First-principles data

Cu3PSb in Pmm2, cell parameters taken from Cu3PAs
functional: WC
calculated energy gap: 0.00 eV

PbPd3Te4 in Pmmm
functional: LDA
ρ_calc: 7.493 g cm⁻³
average nearest-neighbor distance: 2.641 Å
unit cell dimension a: 3.923 Å
unit-cell edge length b: 3.988 Å
lattice constant c: 14.69 Å
mean first-shell distance ⟨R⟩ for the Te site: 2.583 Å

beta-HgS in F-43m
functional: optB88-vdW
volume per atom: 27.3 Å³/atom
measured: volume 25.05 Å³/atom (diffraction)

Ge2SiN4 in Cc, +2.25% [010]/[001] shear strain
functional: PBEsol
calculated energy gap: 2.53 eV

Cs6CoZnCl10 in I-42m, [110] axis strained uniaxially by -1.6%
functional: PET-OMat-S (machine-learned potential)
volume per atom: 36.3 Å³/atom

Fe3Pt2Co3 in P-4m2, (001) biaxial strain, ε = +1%
functional: PBEsol
density of states N(E) averaged over approximately EF ± 0.2 eV: 1.009 states/eV per atom
spin polarization near the Fermi level: -59.74 %
maximum site-projected spin moment: 2.720 μ_B

MgLu4Pd2Zn in R-3m
functional: MACE-MPA-0 (machine-learned potential)
volume per atom: 21.7 Å³/atom

Cu2HfWO6 in R-3
functional: LDA
remark: doubtful
directionally averaged hole effective mass (harmonic mean): 2.136 m_0

Ti2W2AlC3 in P3m1, [0001] axis strained uniaxially by -2%
functional: r²SCAN
density of states N(E) averaged over approximately EF ± 0.4 eV: 0.273 states/eV per atom
strain energy: 5.072 meV/atom
applied uniaxial stress (σ > 0 for tension): -6.633 GPa

MnTe in Cmcm, ε = +2.4% along [010], all other strain components zero
functional: PBEsol
net magnetization: 0.00 μB per atom

Sn2GeSe3 in P-3m1, +3% shear strain between [11-20] and [0001]
functional: PBE
calculated energy gap: 0.00 eV

spinel CuCrTiS4 in Imma, +1% (100) biaxial strain, out-of-plane dimension fixed
functional: MACE-MPA-0 (machine-learned potential)
strain energy: 2.326 meV/atom
average in-plane stress (σxx + σyy)/2 (tensile > 0): 2.058 GPa